TPSS gives Ga2At3 (I41/amd) (+1.5% biaxial strain in the (110) plane, other dimensions held) a calculated energy gap of 0.00 eV.
HSE06 gives orthorhombic Cu2 K2 S1 Se1 (Amm2, No. 38) a calculated energy gap of 2.59 eV.
HSE06 gives monoclinic Al1 Te3 Y1 (P2₁/m, No. 11) a calculated energy gap of 1.65 eV.
HSE06+D3(BJ) predicts that AgBiOSe (P4/nmm) has a calculated energy gap of 1.11 eV. Experiment gives it a band gap of 0.95 eV (powder, diffuse reflectance).
LDA predicts that orthorhombic Cs2 O5 P2 S1 (Imm2, No. 44) (+2% equibiaxial strain in (001)) has a calculated energy gap of 3.94 eV.
HSE06 gives orthorhombic C3 Hf1 Ti2 (Immm, No. 71) a calculated energy gap of 0.00 eV.
HSE06 gives tetragonal Cu2 Mg1 S4 Si1 (I4̄2m, No. 121) a calculated energy gap of 2.98 eV. Measurements on Cu2 Mg1 S4 Si1 (Pmn21) find a band gap of 3.2 eV (powder, UV/Vis/NIR diffuse reflectance).
PBEsol predicts that tetragonal Ag2 Sc1 Zn1 (P4mm, No. 99) (cell parameters taken from ScAuAg₂) has a calculated energy gap of 0.00 eV.